Computed values

DFT-HSE06 run on Mg2CdSnO4 in Imm2 finished: calculated min. direct gap = 2.527 eV, hole effective mass (harmonic mean over directions) = 0.442 m_e
DFT-r2SCAN run on ordered Zr₀.₅Ti₁.₅B in P1̄, No. 2, under biaxial strain of -0.75% in the (100) plane finished: density of states within about 0.4 eV of the Fermi energy = 0.680 states/eV per atom, energy relative to the unstrained structure = 1.659 meV/atom, average in-plane stress (tensile positive) = -2.572 GPa
PET-OMat-S (machine-learned potential) run on Fe2Co3Pt2Ni in I-4m2 finished: E_f = -0.12 eV atom⁻¹
PET-OMat-S (machine-learned potential) run on Mg2Zn2S2TeSe in Pm (remark: without LO-TO splitting) finished: highest phonon wavenumber at q = 0 (without LO–TO splitting) = 350 cm-1
DFT (LDA) run on I in I4/mmm, at 2 GPa finished: density of states within about 0.2 eV of the Fermi energy = 0.483 states/eV per atom, Fermi-surface average of vF = 12.63 10⁵ m/s
DFT-PBEsol run on AgPd₅ in C2/m, No. 12, +2% (001) biaxial strain, out-of-plane dimension fixed finished: density of states within about 0.2 eV of the Fermi energy = 1.769 states/eV per atom, energy relative to the unstrained structure = 14.79 meV/atom, average in-plane stress (tensile positive) = 7.425 GPa
MACE-MPA-0 (machine-learned potential) run on Au₇Cu₂In₂ in Immm, No. 71 (remark: without LO-TO splitting) finished: highest phonon wavenumber at q = 0 (without LO–TO splitting) = 147 cm-1
DFT-PBEsol run on ordered CaZn₂S₂.₅Te₀.₅ in P3, No. 143 finished: E_f = -1.07 eV atom⁻¹
DFT-PBEsol run on CaCoNiSn2 in I-4m2 finished: E_Hill = 58.09 GPa, C11 = 110.4 GPa, C12 = 47.61 GPa, C13 = 72.18 GPa, C33 = 128.0 GPa, C44 = 15.66 GPa
MACE-MPA-0 (machine-learned potential) run on CaFeOTe in Cmcm finished: mean atomic volume = 21.0 Å^3/atom
DFT-PBEsol run on Mn5Ge2 in C2/c (remark: doubtful) finished: calculated VBM–CBM gap = 0.00 eV
r2SCAN+rVV10 run on PdSe₂ in P2₁/c, No. 14, under biaxial strain of -3% in the (010) plane finished: calculated VBM–CBM gap = 0.38 eV [lab value: unstrained PdSe2 (layered pentagonal, Pbca): band gap = 0.49 eV (300 K, photoconductor spectral response)]